DFT results

1. hexagonal MoN2 (space group P63/mmc): PBEsol (remark: without LO-TO splitting) highest Γ-point phonon frequency 1138 cm^-1
2. tetragonal ZrRu2Zn (space group P4/mmm): SevenNet-0 (machine-learned potential) (remark: without LO-TO splitting) highest Γ-point phonon frequency 191 cm^-1
3. Zr2Co2Ag (space group Immm), +1.5% biaxial strain in the (001) plane: HSEsol (remark: without LO-TO splitting) highest Γ-point phonon frequency 305 cm^-1
4. monoclinic POF (space group P21): r2SCAN+D3(BJ) (remark: without LO-TO splitting) highest Γ-point phonon frequency 936 cm^-1
5. trigonal ZnI2 (space group P-3m1): rVV10 (remark: without LO-TO splitting) highest Γ-point phonon frequency 148 cm^-1
6. orthorhombic CaSbNO2 (space group Ima2), on the lattice of SrSbNO2: MACE-MPA-0+D3(BJ) (machine-learned potential) (remark: without LO-TO splitting) highest Γ-point phonon frequency 770 cm^-1
7. tetragonal W8Hg (space group I4/mmm): r2SCAN (remark: without LO-TO splitting) highest Γ-point phonon frequency 217 cm^-1
8. trigonal BaBi2O6 (space group P-31m): r2SCAN (remark: without LO-TO splitting) highest Γ-point phonon frequency 574 cm^-1
9. chalcopyrite ZnSnAs2 (space group I-42d), -2.4% uniaxial strain along [001], other dimensions held: HSE06 (remark: without LO-TO splitting) highest Γ-point phonon frequency 244 cm^-1
10. orthorhombic LuZr3 (space group Pmm2): MACE-MPA-0 (machine-learned potential) (remark: without LO-TO splitting) highest Γ-point phonon frequency 119 cm^-1
11. In4P3Bi (space group P-43m): PBEsol (remark: without LO-TO splitting) highest Γ-point phonon frequency 287 cm^-1
12. RuP4 (space group P21/c), on the lattice of CdP4: PBEsol (remark: without LO-TO splitting) highest Γ-point phonon frequency 371 cm^-1
13. orthorhombic Na2PtSe2 (space group Cmc21): PBEsol (remark: without LO-TO splitting) highest Γ-point phonon frequency 225 cm^-1
14. rhombohedral PbSb2SnO6 (space group R3): HSE06 (remark: without LO-TO splitting) highest Γ-point phonon frequency 715 cm^-1
15. orthorhombic Ca2RhNiZn (space group Imm2), at 9 GPa: PET-OMat-S (machine-learned potential) (remark: without LO-TO splitting) highest Γ-point phonon frequency 256 cm^-1
16. MgCdO2 (space group Pmmn): PBEsol (remark: without LO-TO splitting) highest Γ-point phonon frequency 498 cm^-1
17. hexagonal ZnTe (space group P6422): optB86b-vdW (remark: without LO-TO splitting) highest Γ-point phonon frequency 194 cm^-1; vs experiment: ZnTe (zinc blende, F-43m): highest zone-centre phonon 177 cm⁻¹ (single crystal, 300 K, off-resonance Raman)
18. rhombohedral ScInSb2S6 (space group R3m), -3% biaxial strain in the (0001) plane: r2SCAN+rVV10 (remark: without LO-TO splitting) highest Γ-point phonon frequency 366 cm^-1
19. cubic LaAlBr6 (space group Fm-3m): HSE06 (remark: without LO-TO splitting) highest Γ-point phonon frequency 259 cm^-1
20. Ag2HgSiSe3Te (space group Cm): PBEsol (remark: without LO-TO splitting) highest Γ-point phonon frequency 391 cm^-1
21. orthorhombic FrLiHgTeSe (space group C2221): r2SCAN (remark: without LO-TO splitting) highest Γ-point phonon frequency 283 cm^-1
22. RaCd2As2 (space group P-3m1): PET-MAD-S 1.6 (machine-learned potential) (remark: without LO-TO splitting) highest Γ-point phonon frequency 154 cm^-1
23. monoclinic Pt3TeS2Se3 (space group Cm), -3% uniaxial strain along [010], other dimensions held: rVV10 (remark: without LO-TO splitting) highest Γ-point phonon frequency 295 cm^-1
24. trigonal BaSrZn2O2S2 (space group P3m1): MACE-MPA-0 (machine-learned potential) (remark: without LO-TO splitting) highest Γ-point phonon frequency 604 cm^-1